Computed values

* trigonal ordered SnS1.5Se0.5 (space group P3m1, trigonal), iodine substitutional on sulfur (site 1 of 3), with 16.7% iodine: PBE+D3(BJ) unit-cell parameter a 3.771 Å, c-axis length 12.04 Å, ⟨d⟩ from the doped site to its 3 NNs 3.098 Å, volume change per atom 6.162 %
* (100)-oriented tetragonal NbTaMgO6 surface (space group P-42_1m, tetragonal), 7.1 Å thick layer: DFT-PBEsol specific surface energy 1.1 J m⁻²
* zinc-blende BeS (space group F-43m, cubic), arsenic substitutional on sulfur, with 3.7% arsenic: DFT (r2SCAN) unit-cell parameter a 4.881 Å, ⟨d⟩ from the doped site to its 4 NNs 2.208 Å, volume change per atom 0.750 %
* TiCuAl2 (space group P4/mmm), (110) surface, 8.1 Å film: DFT-PBEsol N(E) within ~0.2 eV of E_F 0.582 states/eV per atom
* rhombohedral CaSiGe (space group R3m, rhombohedral): AM05 N(E) within ~0.4 eV of E_F 0.263 states/eV per atom
* rhombohedral ordered Sc0.5In0.5N (space group R-3m, rhombohedral): DFT-PBE single-crystal elastic constant C13 90.71 GPa, single-crystal elastic constant C33 341.6 GPa, single-crystal elastic constant C44 77.23 GPa, ν_H 0.265, aggregate compressional wave velocity V_P 7.047 km s⁻¹, polycrystalline transverse sound velocity 3.986 km s⁻¹
* monoclinic PdPtSi2 (space group P2_1/m, monoclinic): PET-MAD-S 1.6 (machine-learned potential) lowest optical-branch frequency at the BZ center (negative for an imaginary mode) 57.95 cm^-1
* rhombohedral Ti3Hf4N7 (space group R-3m, rhombohedral), phosphorus substitutional on nitrogen (site 3 of 4), with 4.76% phosphorus: DFT (r2SCAN) N(E) within ~0.4 eV of E_F 0.353 states/eV per atom
* Lu2AlGaO6 (space group R3): MACE-MPA-0 (machine-learned potential) modulus of rigidity (Hill average) 76.77 GPa, isotropic Young's modulus in the Voigt–Reuss–Hill (VRH) scheme 196.7 GPa, maximum zone-centre phonon frequency ω_max of the modelled cell 657.0 cm^-1, alloy formation enthalpy from the R3c parent compounds LuAlO3 and LuGaO3 7.686 meV per atom, ν_H 0.281, aggregate compressional wave velocity V_P 5.552 km s⁻¹
* 2H-MoS2 (space group P6_3/mmc, hexagonal), bismuth substitutional on sulfur, substituted fraction x = 1/16: DFT (r2SCAN) net spin magnetisation per cell 0.989 μ_B, largest on-site spin moment 0.164 μ_B
* (110)-oriented monoclinic CoOsSb4 surface (space group P2/m, monoclinic), 8.5 Å thick layer: DFT-PBEsol N(E) within ~0.2 eV of E_F 0.663 states/eV per atom
* rhombohedral WSSe (space group R3m, rhombohedral), freestanding sheet, 1 monolayer: PET-MAD-S 1.6+D3(BJ) (machine-learned potential) formation energy -0.7 eV atom⁻¹
* NiFe (space group P-6m2), (11-20) surface, 8.6 Å film: optB88-vdW net spin moment 1.7 μB per atom
* trigonal AlMoSi (space group P3_212, trigonal): DFT (r2SCAN) cell volume per atom 14 Å³ per atom
* rhombohedral CrAgSe2 (space group R3m, rhombohedral), (0001) biaxial strain, ε_∥ = +1%: DFT-PBE (remark: doubtful) theoretical maximum gap around the Fermi energy 0.558 eV, theoretical energy gap between occupied and unoccupied states 0.558 eV; vs lab value: unstrained CrAgSe2 (ordered layered phase, R3m): band gap 0.5 eV (single crystal, optical conductivity from reflectivity)
* monoclinic Nb3Ti2HfCN5 (space group Cm, monoclinic): MACE-MPA-0 (machine-learned potential) (remark: doubtful: the cell and its end members may not have kept one structure) alloy formation enthalpy from the C2/m parent compounds HfTi2Nb3N6 and HfTi2Nb3C6 -24.46 meV per atom
* (010)-oriented orthorhombic TiGeSi surface (space group Fdd2, orthorhombic), 8.6 Å thick layer: RPBE E_vac − E_F 3.6 eV
* (11-20)-oriented trigonal CdGeN2 surface (space group P3m1, trigonal), 4.9 Å thick layer: DFT-PBEsol ionization potential (IP) 5.3 eV
* Ta2O5 (space group Cm): r²SCAN+D3(BJ)-ATM (remark: doubtful: it includes the strain energy of another functional's geometry) formation energy -3.0 eV atom⁻¹; vs lab value: Ta2O5 (β): formation enthalpy -489 kcal/mol (powder, 298.15 K, combustion bomb calorimetry)
* monoclinic ordered W0.5Mo0.5Te2 (space group P2_1/m, monoclinic): DFT-PBE N(E) within ~0.4 eV of E_F 0.330 states/eV per atom
* (100)-oriented monoclinic Al2NiPt surface (space group P2_1, monoclinic), 9.5 Å thick layer: DFT-PBE N(E) within ~0.2 eV of E_F 0.383 states/eV per atom
* (010)-oriented monoclinic Cu5Ni surface (space group C2/m, monoclinic), 3.8 Å thick layer: DFT (r2SCAN) E_vac − E_F 4.6 eV
* CuO (space group P42/mmc), (101) surface, 5.1 Å film: RPBE specific surface energy 0.5 J m⁻²
* CrCl3, freestanding sheet: PBE+rVV10L+U largest on-site spin moment 2.981 μ_B
* SnTiO4 (space group Pmmm): DFT-PBEsol modulus of rigidity (Hill average) 98.66 GPa, isotropic Young's modulus in the Voigt–Reuss–Hill (VRH) scheme 255.8 GPa
* tetragonal CaSrPBr (space group P4/mmm, tetragonal): DFT-PBE (remark: doubtful) modulus of rigidity (Hill average) 24.77 GPa, isotropic Young's modulus in the Voigt–Reuss–Hill (VRH) scheme 61.81 GPa, single-crystal elastic constant C11 68.03 GPa, single-crystal elastic constant C12 35.04 GPa, single-crystal elastic constant C13 10.64 GPa, single-crystal elastic constant C33 121.5 GPa
* (11-20)-oriented rhombohedral NiCuSeTe surface (space group R3m, rhombohedral), 7.3 Å thick layer: DFT-PBEsol N(E) within ~0.2 eV of E_F 0.529 states/eV per atom
* trigonal In3Ag5 (space group P-3m1, trigonal), zinc substitutional on silver (site 2 of 3), substituted fraction x = 1/20: PET-OMat-S (machine-learned potential) substitution energy -0.1 eV
* Ag2CuSn (space group P21/m), (010) surface, 4.6 Å film: DFT (r2SCAN) E_vac − E_F 4.4 eV
* (11-20)-oriented rhombohedral Cu2Ni3Co2 surface (space group R3m, rhombohedral), 5.0 Å thick layer: DFT-PBE specific surface energy 2.1 J m⁻²
* RuRh (space group C2), (100) surface, 5.7 Å film: DFT (LDA) E_vac − E_F 5.1 eV
* cubic ordered Ba0.5Sr0.5ZrO3 (space group Fm-3m, cubic): rigid-ion Morse (force field) (remark: doubtful: the cell and its end members may not have kept one structure) alloy formation enthalpy from the Pm-3m parent compounds BaZrO3 and SrZrO3 1.504 meV per atom